Simulation summary

| Compound | Space group | System | Theory | Remark | Result | expt. |
|---|---|---|---|---|---|---|
| Al3BN2P2 | P-4m2, No. 115 | - | r2SCAN | - | formation energy from the elements -0.91 eV/atom | - |
| Ag4SrBa3Te6 | Cm, No. 8 | - | HSE06 | without LO-TO splitting | highest-frequency Γ mode without LO–TO splitting 139 cm⁻¹ | - |
| KNO3 | R3m | - | LDA | - | cell volume per atom 13.3 Å^3/atom | volume 15.92 Å³/atom (diffraction) |
| In3ZrHf2Mg6 | C2/m, No. 12 | - | OFR2 | - | formation energy from the elements -0.16 eV/atom | - |
| Hf2Sb | I4/mmm | - | rMS-RPBEl | - | cell volume per atom 21.5 Å^3/atom | - |
| NiSnGe | F-43m | - | LAK | - | density of electronic states g(E) within roughly 0.2 eV on either side of the Fermi level 0.361 states/eV per atom; mean Fermi speed 8.168 10⁵ m/s | - |
| SrSi | Pnma, No. 62 | - | PBEsol | - | formation energy from the elements -0.51 eV/atom | SrSi (Cmcm): formation enthalpy -103.4 kJ/mol (powder, 298 K, Knudsen effusion mass spectrometry and weight loss) |
| Sn2Ga2SrBa | P4mm, No. 99 | - | r2SCAN | - | phonon-limited basal-plane resistivity at 300 K 42.95 μΩ·cm; ρ_ph(300 K) along c 305.0 μΩ·cm; λ 0.916; average distance an electron travels between collisions at 300 K 3.395 nm | - |
| CsB2NbO6 | R-3m | - | N12 | - | static k value 11.7 | - |
| ZrO2 | Pca21 | +1.2% shear strain between [001] and [010] | LDA | - | calculated lowest direct band-gap energy E_dir 3.898 eV | unstrained ZrO2 (monoclinic, P21/c): smallest direct gap 5.3 eV (electron energy loss spectroscopy) |
| Cd3HgS2Te2 | P3m1 | - | HSEsol | - | electron effective mass 0.09 m₀ | - |
| Ni2Ge | P63/mmc, No. 194 | (11-20) in-plane biaxial strain of +1% | PBEsol | - | density of electronic states g(E) within roughly 0.2 eV on either side of the Fermi level 0.617 states/eV per atom; elastic strain energy 1.807 meV/atom; ⟨σ_∥⟩ (tension positive) 2.299 GPa | - |
| AlWO4 | C2/m, No. 12 | - | r2SCAN | - | minimum optical phonon frequency ω_min at the Γ point (imaginary modes negative) 158.0 cm⁻¹ | - |
| VTa2ZrSi2 | Cm, No. 8 | - | mBEEF | doubtful: it includes the strain energy of another functional's geometry | formation energy from the elements -0.45 eV/atom | - |
| Al3CuAg2W2 | P4mm, No. 99 | - | HSE06 | - | cell volume per atom 15.2 Å^3/atom | - |
| Cd2ZnBeSeTe3 | Amm2, No. 38 | - | PBEsol | - | electron effective mass 0.10 m₀ | - |